First-principles data

PBEsol predicts that monoclinic YScSi₂O₇ (C2, monoclinic) has a V/N of 12.1 A^3/atom.

PET-OMAD-S (machine-learned potential) predicts that cubic TaC (-0.75% [111] uniaxial strain) has a V/N of 10.9 A^3/atom. Experimentally, unstrained TaC (Fm-3m) has a volume of 11.04 Å³/atom (diffraction).

PBE gives orthorhombic MgAgCu (Imma, orthorhombic) (remark: doubtful: the cell isn't fully relaxed) a V/N of 17.3 A^3/atom.

SevenNet-l3i5 (machine-learned potential) gives monoclinic GeZrO₄ (P2₁/m, monoclinic) (+2% [010] uniaxial strain) a V/N of 12.2 A^3/atom. Experiment gives unstrained GeZrO4 (I41/a) a volume of 10.41 Å³/atom (diffraction).

CHGNet 0.3.0 (machine-learned potential) gives monoclinic ordered Si₀.₅Ge₀.₅ (Cm, monoclinic) a V/N of 22.1 A^3/atom.

SevenNet-0 (machine-learned potential) predicts that SiSn (Imm2) has a V/N of 27.3 A^3/atom.

PBEsol gives hexagonal BaZnGeSb₂ (P6̄m2, hexagonal) a V/N of 32.6 A^3/atom.

PBEsol gives tetragonal LaYAl₂O₆ (I4̄2m, tetragonal) a V/N of 10.4 A^3/atom.

PBE predicts that rhombohedral RuNiSi₄ (R3̄m, rhombohedral) (under 2.5 GPa) has a V/N of 14.1 A^3/atom.

LDA predicts that orthorhombic SnGeO₂S₂ (Cmmm, orthorhombic) has a V/N of 15.4 A^3/atom.

PET-OMAD-S+D3(BJ) (machine-learned potential) gives rhombohedral WS₂ a V/N of 16.5 A^3/atom. When WS2 (R3m) is measured, the volume is 17.74 Å³/atom (diffraction).

PBEsol predicts that η2-AlCu (C2/m) has a V/N of 13.7 A^3/atom. In the lab, it shows a volume of 14.03 Å³/atom (diffraction).

PBE predicts that rhombohedral IrCo₃Si₄ (R3, rhombohedral) (+1% [0001] uniaxial strain) has a V/N of 11.7 A^3/atom.

PBE predicts that trigonal PdNiBi₂ (P3̄m1, trigonal) has a V/N of 21.6 A^3/atom.

LDA predicts that CaHfCo5Ni5 (Cmm2) (-3.6% uniaxial strain along [010]) has a V/N of 12.1 A^3/atom.

SevenNet-0 (machine-learned potential) predicts that orthorhombic MnCu₂ (Pnma, orthorhombic) (+1.5% [100] uniaxial strain) (remark: doubtful: it relaxed to a cell whose proportions differ from the given one's by over 8%) has a V/N of 12.8 A^3/atom.

PBEsol gives Ba3SrSi8 (R32) a V/N of 24.2 A^3/atom.

PBE predicts that orthorhombic Dy₄FeZn₄Ge₆ (Cmc2₁, orthorhombic) has a V/N of 19.9 A^3/atom.

MACE-MPA-0+D3(BJ) (machine-learned potential) gives Mg3S2Se (P-3m1) a V/N of 17.9 A^3/atom.

PBEsol predicts that orthorhombic CuSeO₄ (Cmcm, orthorhombic) has a V/N of 11.9 A^3/atom.

PBE predicts that trigonal ordered Ga₀.₅Al₀.₅N (P3m1, trigonal) (-0.8% (0001) biaxial strain) has a V/N of 11.1 A^3/atom.

optB88-vdW gives tetragonal LaPd₂Ge₂ (I4/mmm, tetragonal) (-4.5% [001] uniaxial strain) a V/N of 20.1 A^3/atom.

PBEsol predicts that tetragonal Mn₂AuAl (P4/mmm, tetragonal) has a V/N of 14.6 A^3/atom.

PBE predicts that rock-salt CsCl (Fm-3m) has a V/N of 44.2 A^3/atom. In experiments on CsCl (Fm-3m), the volume is 43.24 Å³/atom (diffraction).